DFT results

PBE predicts that Nb [Im-3m] has a density of states within about 0.2 eV of the Fermi level of 1.536 states/eV per atom and a mean Fermi velocity of 5.534 10⁵ m/s. WC gives alpha-Ca (remark: doubtful: the average over energy may be far from the value at the Fermi level itself, and can even change the other way) a density of states within about 0.2 eV of the Fermi level of 1.292 states/eV per atom. PBEsol predicts that ζ′-Au$_5$Sn has a density of states within about 0.2 eV of the Fermi level of 0.257 states/eV per atom, a Drude plasma energy (mean over directions) of 6.209 eV, a Drude plasma energy (in the basal plane) of 6.538 eV, a Drude plasma energy (along c) of 5.492 eV, a resistivity times mean free path, ρλ (mean over directions) of 12.77 10⁻¹⁶ Ω m² and a resistivity times mean free path, ρλ (in the basal plane) of 11.38 10⁻¹⁶ Ω m². r2SCAN predicts that VNbCN [P3m1] has a density of states within about 0.2 eV of the Fermi level of 0.507 states/eV per atom, a mean Fermi velocity of 3.637 10⁵ m/s, a Drude plasma energy (mean over directions) of 4.423 eV, a Drude plasma energy (in the basal plane) of 4.463 eV, a Drude plasma energy (along c) of 4.343 eV and a resistivity times mean free path, ρλ (mean over directions) of 10.03 10⁻¹⁶ Ω m². RPBE gives NiAl$_2$ [P-3m1] a density of states within about 0.2 eV of the Fermi level of 0.430 states/eV per atom and a mean Fermi velocity of 5.714 10⁵ m/s. LDA gives AlB2-type MgB2 [P6/mmm] (at 10 GPa) a density of states within about 0.2 eV of the Fermi level of 0.223 states/eV per atom, a mean Fermi velocity of 8.593 10⁵ m/s, a Drude plasma energy (mean over directions) of 7.433 eV, a Drude plasma energy (in the basal plane) of 7.500 eV, a Drude plasma energy (along c) of 7.297 eV and a resistivity times mean free path, ρλ (mean over directions) of 8.388 10⁻¹⁶ Ω m². In experiments on MgB2 (P6/mmm), the plasma energy is 6.3 eV (roughly, along c, from the spectral weight below 1.7 eV, at room temperature, by ellipsometry and reflectivity, on a single crystal). In experiments on MgB2 (P6/mmm) at ambient pressure, the plasma energy is 6.3 eV (in the basal plane, 295 K, ellipsometry and reflectivity). r2SCAN predicts that HfTiC$_2$ [P4/nmm] has a density of states within about 0.2 eV of the Fermi level of 0.133 states/eV per atom, a shear modulus (Hill average) of 189.4 GPa, a Young's modulus (Hill average) of 452.4 GPa, an elastic constant C11 of 497.6 GPa, an elastic constant C12 of 127.1 GPa and an elastic constant C13 of 112.8 GPa. r2SCAN predicts that Ir ([001], [110] shear strain component = +6.75%) has a density of states within about 0.2 eV of the Fermi level of 0.902 states/eV per atom, a mean Fermi velocity of 7.908 10⁵ m/s, a Drude plasma energy (mean over directions) of 10.80 eV, a resistivity times mean free path, ρλ (mean over directions) of 3.698 10⁻¹⁶ Ω m², an energy relative to the unstrained cell of 56.91 meV/atom and a shear stress of 18.93 GPa. Measurements on Ir (Fm-3m) find a product of resistivity and mean free path of 3.8 10⁻¹⁶ Ω m² (film, 295 K, by Fuchs' model, Fuchs-Sondheimer fit of resistivity against thickness).